1. tetragonal calcium tungstate, -3% biaxial strain in the (001) plane: DFT-PBE mean in-plane stress, positive in tension -5.481 GPa
2. MnFePtNi [P4mm]: MACE-MPA-0 (machine-learned potential) elastic constant C11 152.2 GPa, elastic constant C12 211.2 GPa, elastic constant C13 157.9 GPa, elastic constant C33 190.1 GPa, elastic constant C44 95.93 GPa
3. SrNbO2Se [P4/mmm], at 10 GPa: DFT (LDA) volume 16 Å³ per atom
4. InGaSbCl [P3m1]: vdW-DF-C09 density of states within about 0.2 eV of the Fermi level 0.306 states/eV per atom
5. Mo4SSeTe6 [Pm], +1.5% uniaxial strain along [010]: DFT-r2SCAN electron effective mass 0.61 electron masses
6. Li4LaNbN4 [P2/m]: PET-OMat-S (machine-learned potential) lowest optical phonon at the zone centre (negative if imaginary) -241.9 cm⁻¹
7. AlCu [P-6m2], -1% uniaxial strain along [1-100]: DFT-PBEsol volume 13 Å³ per atom; vs observed: unstrained AlCu (C2/m): volume = 14.03 Å³/atom (diffraction)
8. α-GeTe [R3m]: DFT (LDA) volume 26 Å³ per atom; vs observed: GeTe (Fm-3m): volume = 26.81 Å³/atom (diffraction)
9. PbSi2CGe2 [Cm]: PET-OMAD-S (machine-learned potential) formation energy 0.3 eV per atom
10. gamma-triphosphorus pentanitride [Imm2], at 6 GPa: DFT-PBEsol longest distance from P to its first shell of neighbours 1.737 Å, change in volume -4.750 %
11. TaVGe2 [R-3m]: DFT-PBE (remark: not the ground state) formation energy 0.1 eV per atom
12. TaMoS3Te [P3m1]: optB88-vdW volume 21 Å³ per atom
13. SnGeTe2 [R-3m]: HSE06@PBE computed band gap 0.5 eV
14. Li2HfCoP2 [P-4m2]: DFT-PBE magnetic moment 0.2 μB per atom
15. Rb5AgTe3 [P-62m]: HSE06@PBE computed band gap 1.8 eV
16. Mg2PdZn [P4/mmm], -3% uniaxial strain along [110], other dimensions held: DFT-PBEsol mean distance to the nearest neighbour 2.690 Å, shortest distance from Zn to its first shell of neighbours 2.757 Å, longest distance from Zn to its first shell of neighbours 3.167 Å
17. LiLaSn2O6 [P4/mmm]: DFT-PBE electron effective mass 0.21 electron masses
18. Sc2InGaO6 [P-6m2], at 1.5 GPa: r2SCAN+rVV10 computed smallest direct gap 3.226 eV
19. lutetium tantalate [P-4m2]: DFT-r2SCAN formation energy -3.3 eV per atom
20. CdZn3O4 [P3m1], +0.75% biaxial strain in the (0001) plane: HSE06@PBE computed smallest direct gap 1.738 eV; vs observed: CdZn3O4 (alloy, P63mc): band gap = 2.46 eV (film, near-band-edge luminescence)
21. Na2TaNbO6 [P4/m], +3% biaxial strain in the (001) plane: DFT-r2SCAN electron effective mass 0.45 electron masses
22. Ba2SrTi3O9 [Cmmm], +0.5% biaxial strain in the (001) plane: DFT-PBEsol longest distance from Sr to its first shell of neighbours 2.805 Å, strain normal to the (001) plane -0.330 %
23. YGaAl2N4 [C2/m]: HSE06@PBE computed band gap 3.1 eV
24. In2BrI [Cm], +1% biaxial strain in the (001) plane: DFT (LDA) lattice constant a 15.27 Å, lattice constant b 4.591 Å, lattice constant c 12.85 Å, density 5.795 g/cm³, mean distance to the nearest neighbour 3.069 Å, shortest distance from Br to its first shell of neighbours 2.978 Å
25. wurtzite SiGe, -2.4% uniaxial strain along [0001]: MACE-MPA-0 (machine-learned potential) energy relative to the unstrained cell 6.362 meV/atom, uniaxial stress, positive in tension -3.885 GPa
26. Na2TiMoO6 [R3]: GW (G0W0 from PBE) computed smallest direct gap 3.293 eV
27. Ga4P2AsSb [R3m]: MACE-MPA-0+D3(BJ) (machine-learned potential) volume 23 Å³ per atom
28. CuSnO2 [Pm]: r2SCAN+D3(BJ) density of states within about 0.4 eV of the Fermi level 0.335 states/eV per atom
29. K4Cl3Br [R-3m]: RPBE+D3 electron effective mass 0.44 electron masses
30. Zn2SnGeO6 [R3]: mBJ computed band gap 2.9 eV
31. GeBiSbSe4 [I-4m2]: optB88-vdW volume 27 Å³ per atom
32. Rb2MgZnF6 [P4/mmm], +1.5% biaxial strain in the (001) plane, other dimensions held: DFT-PBEsol energy relative to the unstrained cell 2.670 meV/atom, mean in-plane stress, positive in tension 2.434 GPa